DFT results

hexagonal ScTiMn$_{2}$Ge$_{2}$ (space group No. 189) | r2SCAN meta-GGA | volume 16 Å³ per atom
triclinic Au$_{3}$AlO$_{4}$ (space group No. 2) | derived from AFQMC on cohesion (with the RPA's size correction) | correlation contribution to the cohesive energy 2.33 eV per atom
FeMoF6 (space group Pmn21) | r2SCAN+U | shear modulus 27 GPa | Young's modulus 62 GPa
orthorhombic CoF$_{2}$ (space group No. 60) | r2SCAN+rVV10 | bulk modulus 111 GPa [experiment: CoF2 (P42/mnm): bulk modulus = 102 GPa]
tetragonal NbV$_{2}$Ga (space group No. 131), (201) surface | r2SCAN meta-GGA | work function 4.1 eV
tetragonal SrCr$_{3}$Ga$_{5}$ (space group No. 129) | r2SCAN meta-GGA | volume 18 Å³ per atom
tetragonal ZrOS | r2SCAN meta-GGA | volume 14 Å³ per atom [experiment: ZrOS (P213): volume = 15.40 Å³/atom (diffraction)]
tetragonal SrRuO(O$_{2}$)$_{2}$ (space group No. 124) | r2SCAN meta-GGA | density 5.27 g/cm³ | energy above competing phases 124 meV/atom | cohesive energy 4.62 eV/atom